Relaxed structures from a DFT study of N on O's site in Ga2O3 (R-3c); N relaxed off the site, like an interstitial beside a vacancy

They can include metastable forms, forms that only their symmetry keeps from distorting, and reference structures, such as a clean host or a free molecule. Many lattices were held, and may come from another functional.

A supercell with the defect (32 Ga, 1 N and 47 O atoms, charge +5), relaxed in r2SCAN:
80
Lattice="-4.9964 -8.6539 0 -9.9927 0 0 -4.9964 -2.8846 -8.9768" pbc="T T T"
Ga -14.984 -8.643 -8.68
Ga -9.965 -8.593 -8.655
Ga -12.464 -4.388 -8.654
Ga -7.577 -4.316 -8.674
Ga -5.001 -2.874 -8.474
O -14.045 -10.12 -7.881
O -9.009 -10.074 -7.85
O -11.704 -8.811 -7.86
O -16.744 -8.713 -7.908
O -14.208 -7.074 -7.876
O -6.51 -5.703 -7.872
O -14.213 -4.449 -7.863
O -6.774 -2.755 -7.891
O -9.231 -7.067 -7.794
O -11.511 -5.788 -7.791
O -9.259 -4.453 -7.799
O -11.793 -2.765 -7.844
Ga -12.477 -7.26 -7.022
Ga -7.472 -7.131 -7.026
Ga -10.055 -2.893 -7.019
Ga -17.447 -9.948 -6.603
Ga -12.599 -10.146 -6.542
Ga -14.918 -5.782 -6.541
Ga -10.01 -5.784 -6.3
O -15.816 -10.227 -5.652
O -15.969 -7.142 -5.653
O -5.76 -3.951 -5.662
O -13.231 -8.556 -5.648
O -8.27 -8.56 -5.614
O -10.973 -7.279 -5.566
O -13.264 -5.866 -5.608
O -8.233 -5.867 -5.573
O -10.821 -4.197 -5.57
O -8.518 -2.884 -5.609
N -5.067 -2.883 -5.609
O -5.76 -1.814 -5.56
Ga -15.007 -8.639 -4.921
Ga -9.921 -8.639 -4.68
Ga -7.603 -4.276 -4.677
Ga -12.451 -4.473 -4.619
Ga -12.468 -7.29 -4.195
Ga -7.48 -7.161 -4.199
Ga -10.053 -2.875 -4.203
O -11.506 -8.72 -3.351
O -6.514 -8.632 -3.432
O -14.225 -7.35 -3.425
O -6.708 -5.608 -3.36
O -4.012 -4.346 -3.374
O -11.79 -3 -3.376
O -9.259 -1.312 -3.422
O -4.219 -1.314 -3.358
O -9.21 -7.344 -3.346
O -11.749 -5.705 -3.312
O -9.048 -4.301 -3.34
O -6.77 -3.012 -3.326
Ga -4.997 -2.89 -2.747
Ga -4.968 -5.825 -2.566
Ga -2.468 -1.379 -2.567
Ga -9.988 -5.778 -2.541
Ga -7.577 -1.451 -2.545
Ga -14.999 -8.653 -2.186
Ga -9.987 -8.623 -1.905
Ga -12.473 -4.355 -1.879
Ga -7.535 -4.331 -1.903
O -5.714 -4.357 -1.201
O -3.383 -2.778 -1.206
O -5.919 -1.524 -1.184
O -8.242 -8.814 -1.132
O -10.75 -7.083 -1.117
O -13.52 -5.769 -1.121
O -8.486 -5.77 -1.121
O -10.748 -4.458 -1.128
O -8.244 -2.726 -1.112
O -10.916 -1.361 -1.061
O -13.367 -8.765 -1.042
O -5.714 -7.193 -1.037
Ga -12.473 -7.184 -0.366
Ga -7.537 -7.208 -0.339
Ga -9.988 -2.915 -0.34
Ga -5.008 -2.883 -0.058

A supercell with the defect (64 Ga, 1 N and 95 O atoms, charge +5), relaxed in r2SCAN:
160
Lattice="9.9927 -5.7693 -4.4884 0 11.5386 -4.4884 9.9927 5.7693 4.4884" pbc="T T T"
Ga 9.993 5.777 -8.424
Ga 12.576 7.345 -6.584
Ga 10.049 2.846 -6.534
Ga 7.378 7.189 -6.532
O 9.238 4.701 -5.657
O 11.721 0.159 -5.618
O 9.029 1.49 -5.619
O 6.746 2.785 -5.602
O 11.711 2.824 -5.608
O 14.205 4.453 -5.596
O 6.506 5.769 -5.61
N 9.93 5.769 -5.61
O 9.238 6.837 -5.563
O 14.205 7.085 -5.624
O 11.711 8.714 -5.611
O 6.746 8.753 -5.618
O 9.029 10.048 -5.6
O 13.987 10.076 -5.622
Ga 9.977 0.023 -4.792
Ga 14.984 8.644 -4.784
Ga 5.007 8.654 -4.79
Ga 7.378 4.349 -4.688
Ga 10.049 8.693 -4.686
Ga 12.576 4.193 -4.636
Ga 9.975 -2.81 -4.17
Ga 7.487 1.449 -4.193
Ga 12.483 1.393 -4.19
Ga 4.958 5.796 -4.195
Ga 15.004 5.767 -4.193
Ga 17.428 10.048 -4.182
Ga 2.567 10.077 -4.175
Ga 7.504 10.093 -4.196
Ga 12.519 10.099 -4.188
O 10.753 -1.29 -3.362
O 8.475 0 -3.365
O 13.478 -0.001 -3.365
O 5.737 1.313 -3.37
O 10.753 1.29 -3.369
O 15.729 1.308 -3.353
O 3.258 3.033 -3.353
O 8.255 3.053 -3.411
O 10.972 4.281 -3.39
O 15.98 4.313 -3.366
O 3.248 5.644 -3.365
O 13.217 5.626 -3.429
O 8.206 5.669 -3.351
O 10.809 7.335 -3.381
O 15.751 7.341 -3.366
O 5.73 7.351 -3.363
O 3.498 8.648 -3.362
O 8.505 8.623 -3.405
O 13.491 8.659 -3.369
O 5.758 9.966 -3.365
O 15.722 9.956 -3.368
O 18.198 11.638 -3.38
O 8.261 11.677 -3.372
O 13.24 11.663 -3.366
O 10.985 12.961 -3.355
O 10.972 -4.282 -3.341
O 8.255 -3.053 -3.32
O 13.239 2.962 -3.309
O 5.951 4.358 -3.333
O 18.498 8.684 -3.326
O 0.816 9.973 -3.35
O 10.781 9.954 -3.337
O 3.224 11.681 -3.303
Ga 9.994 5.761 -2.795
Ga 9.976 2.809 -2.561
Ga 12.56 7.23 -2.556
Ga 7.487 -1.449 -2.537
Ga 12.483 -1.394 -2.541
Ga 4.983 2.885 -2.54
Ga 15.009 2.871 -2.522
Ga 2.526 7.209 -2.543
Ga 17.497 7.214 -2.534
Ga 7.436 7.259 -2.549
Ga 5.011 11.54 -2.538
Ga 9.995 11.54 -2.536
Ga 14.951 11.511 -2.536
Ga 5.012 0.002 -1.953
Ga 2.507 4.357 -1.951
Ga 7.493 12.97 -1.954
Ga 9.977 -0.023 -1.939
Ga 14.969 -0.006 -1.946
Ga 7.431 4.343 -1.907
Ga 12.508 4.254 -1.879
Ga 17.481 4.34 -1.949
Ga 4.992 8.663 -1.947
Ga 10.035 8.701 -1.902
Ga 15 8.653 -1.941
Ga 12.495 12.965 -1.946
O 9.266 4.331 -1.27
O 11.605 5.844 -1.266
O 9.12 7.122 -1.26
O 16.727 -0.163 -1.153
O 3.993 -1.413 -1.113
O 11.721 -0.16 -1.112
O 6.748 -0.149 -1.123
O 4.245 1.565 -1.123
O 9.224 1.595 -1.129
O 14.233 1.569 -1.116
O 1.485 2.912 -1.146
O 6.518 2.876 -1.124
O 11.478 2.857 -1.097
O 16.511 2.892 -1.118
O 4.24 4.199 -1.127
O 14.238 4.204 -1.12
O 19.216 4.174 -1.114
O 6.735 5.931 -1.09
O 16.741 5.918 -1.119
O 3.995 7.231 -1.109
O 13.985 7.182 -1.13
O 6.766 8.519 -1.122
O 11.758 8.504 -1.096
O 9.226 10.226 -1.12
O 14.233 10.222 -1.115
O 6.496 11.538 -1.121
O 11.498 11.538 -1.121
O 9.225 12.851 -1.122
O 14.233 12.854 -1.127
O 6.766 14.557 -1.12
O 11.758 14.573 -1.146
O 1.613 -0.076 -0.976
O 19.259 1.437 -0.972
O 9.12 15.955 -0.982
Ga 2.515 1.515 -0.364
Ga 7.488 1.428 -0.294
Ga 12.5 1.411 -0.291
Ga 17.423 1.425 -0.336
Ga 4.976 5.774 -0.296
Ga 15.004 5.767 -0.29
Ga 7.493 10.107 -0.288
Ga 12.495 10.112 -0.296
Ga 10.035 14.375 -0.341
Ga 9.994 5.769 -0.164
Ga 10.02 2.829 0.31
Ga 5.016 2.896 0.28
Ga 14.976 2.883 0.298
Ga 7.437 7.214 0.313
Ga 12.524 7.261 0.311
Ga 9.995 11.537 0.294
O 15.944 1.411 1.09
O 5.987 1.455 1.124
O 13.251 2.736 1.111
O 3.246 2.807 1.066
O 8.284 2.808 1.12
O 10.758 4.446 1.12
O 5.736 4.46 1.11
O 15.73 4.455 1.127
O 8.468 5.769 1.123
O 13.411 5.769 1.123
O 10.758 7.092 1.125
O 8.284 8.73 1.126
O 10.985 10.116 1.113
O 8.261 11.399 1.129
O 10.781 13.123 1.095
Ga 7.437 4.323 1.932
Ga 12.524 4.277 1.935
Ga 10.019 8.71 1.935
Ga 9.994 5.769 2.409

A supercell with the defect (32 Ga, 1 N and 47 O atoms, charge +5), relaxed in HSE06:
80
Lattice="-4.9859 -8.6358 0 -9.9717 0 0 -4.9859 -2.8786 -8.9693" pbc="T T T"
Ga -14.945 -8.626 -8.668
Ga -7.554 -4.304 -8.66
Ga -9.935 -8.575 -8.641
Ga -12.432 -4.381 -8.64
Ga -4.983 -2.867 -8.472
O -14.013 -10.1 -7.873
O -8.982 -10.056 -7.851
O -11.67 -8.791 -7.854
O -16.7 -8.69 -7.9
O -14.168 -7.062 -7.869
O -6.492 -5.689 -7.865
O -14.18 -4.438 -7.865
O -6.749 -2.747 -7.892
O -9.202 -7.054 -7.784
O -11.482 -5.777 -7.781
O -9.231 -4.442 -7.79
O -11.763 -2.762 -7.834
Ga -12.441 -7.248 -7.019
Ga -7.448 -7.11 -7.022
Ga -10.031 -2.89 -7.014
Ga -17.4 -9.918 -6.603
Ga -12.573 -10.128 -6.541
Ga -14.873 -5.774 -6.541
Ga -9.983 -5.773 -6.281
O -15.925 -7.127 -5.651
O -5.737 -3.937 -5.654
O -15.778 -10.204 -5.649
O -8.248 -8.551 -5.607
O -13.198 -8.543 -5.645
O -10.94 -7.266 -5.556
O -8.211 -5.854 -5.563
O -13.233 -5.848 -5.603
O -10.794 -4.194 -5.56
O -8.49 -2.88 -5.603
N -5.06 -2.879 -5.604
O -5.737 -1.821 -5.555
Ga -14.969 -8.622 -4.928
Ga -9.887 -8.619 -4.668
Ga -7.587 -4.267 -4.666
Ga -12.415 -4.476 -4.607
Ga -12.433 -7.284 -4.186
Ga -7.454 -7.145 -4.189
Ga -10.03 -2.869 -4.194
O -6.494 -8.616 -3.428
O -14.187 -7.336 -3.422
O -6.685 -5.6 -3.354
O -3.996 -4.337 -3.36
O -11.76 -2.994 -3.374
O -9.231 -1.314 -3.418
O -11.477 -8.706 -3.345
O -9.181 -7.328 -3.34
O -11.716 -5.701 -3.307
O -9.026 -4.293 -3.334
O -6.746 -3.01 -3.312
O -4.206 -1.316 -3.343
Ga -4.979 -2.888 -2.736
Ga -4.948 -5.816 -2.568
Ga -2.457 -1.377 -2.568
Ga -9.96 -5.768 -2.54
Ga -7.554 -1.454 -2.547
Ga -14.959 -8.638 -2.19
Ga -9.961 -8.61 -1.892
Ga -12.442 -4.345 -1.865
Ga -7.509 -4.323 -1.889
O -5.695 -4.348 -1.194
O -3.371 -2.775 -1.201
O -5.898 -1.524 -1.176
O -8.219 -8.795 -1.129
O -10.722 -7.073 -1.114
O -13.482 -5.759 -1.119
O -8.458 -5.759 -1.119
O -10.721 -4.446 -1.126
O -8.22 -2.724 -1.109
O -10.886 -1.359 -1.064
O -13.334 -8.747 -1.043
O -5.694 -7.183 -1.039
Ga -12.442 -7.172 -0.375
Ga -7.51 -7.194 -0.347
Ga -9.962 -2.907 -0.349
Ga -4.99 -2.878 -0.049

A supercell with the defect (32 Ga, 1 N and 47 O atoms, charge +5), relaxed in PBEsol:
80
Lattice="-5.0039 -8.667 0 -10.0078 0 0 -5.0039 -2.889 -8.9679" pbc="T T T"
Ga -15 -8.657 -8.661
Ga -7.58 -4.322 -8.655
Ga -9.972 -8.607 -8.638
Ga -12.477 -4.395 -8.638
Ga -5.001 -2.878 -8.456
O -14.058 -10.138 -7.873
O -11.715 -8.826 -7.852
O -16.764 -8.728 -7.899
O -14.223 -7.083 -7.867
O -6.512 -5.712 -7.863
O -14.229 -4.457 -7.855
O -6.776 -2.758 -7.878
O -9.015 -10.091 -7.839
O -9.24 -7.078 -7.779
O -11.52 -5.796 -7.779
O -9.263 -4.463 -7.785
O -11.806 -2.769 -7.835
Ga -12.488 -7.272 -7.023
Ga -7.476 -7.142 -7.024
Ga -10.064 -2.9 -7.018
Ga -17.466 -9.964 -6.59
Ga -12.615 -10.162 -6.529
Ga -14.933 -5.792 -6.529
Ga -10.018 -5.794 -6.279
O -5.764 -3.957 -5.66
O -15.831 -10.247 -5.646
O -13.244 -8.567 -5.643
O -8.276 -8.576 -5.606
O -10.985 -7.292 -5.558
O -15.989 -7.153 -5.646
O -13.277 -5.876 -5.602
O -8.238 -5.881 -5.564
O -10.829 -4.204 -5.562
O -8.526 -2.89 -5.601
N -5.07 -2.888 -5.602
O -5.764 -1.818 -5.548
Ga -15.023 -8.653 -4.927
Ga -9.929 -8.653 -4.678
Ga -7.611 -4.285 -4.675
Ga -12.462 -4.482 -4.618
Ga -12.48 -7.304 -4.182
Ga -7.483 -7.173 -4.184
Ga -10.063 -2.879 -4.189
O -6.514 -8.649 -3.43
O -14.241 -7.362 -3.424
O -6.712 -5.616 -3.353
O -4.011 -4.354 -3.372
O -11.802 -3.008 -3.37
O -9.264 -1.313 -3.421
O -4.219 -1.317 -3.352
O -11.515 -8.736 -3.347
O -9.217 -7.359 -3.339
O -11.763 -5.714 -3.306
O -9.053 -4.308 -3.334
O -6.771 -3.021 -3.322
Ga -4.995 -2.897 -2.751
Ga -4.967 -5.835 -2.569
Ga -2.465 -1.382 -2.569
Ga -9.996 -5.789 -2.545
Ga -7.579 -1.458 -2.55
Ga -15.012 -8.669 -2.181
Ga -9.995 -8.641 -1.891
Ga -12.486 -4.362 -1.865
Ga -7.536 -4.34 -1.889
O -5.714 -4.371 -1.196
O -3.379 -2.783 -1.203
O -5.924 -1.527 -1.178
O -8.245 -8.831 -1.129
O -10.758 -7.095 -1.114
O -13.535 -5.78 -1.118
O -8.494 -5.78 -1.118
O -10.756 -4.468 -1.125
O -8.247 -2.731 -1.111
O -10.929 -1.367 -1.061
O -13.376 -8.782 -1.042
O -5.714 -7.205 -1.035
Ga -12.486 -7.198 -0.374
Ga -7.538 -7.22 -0.347
Ga -9.996 -2.919 -0.349
Ga -5.007 -2.889 -0.058
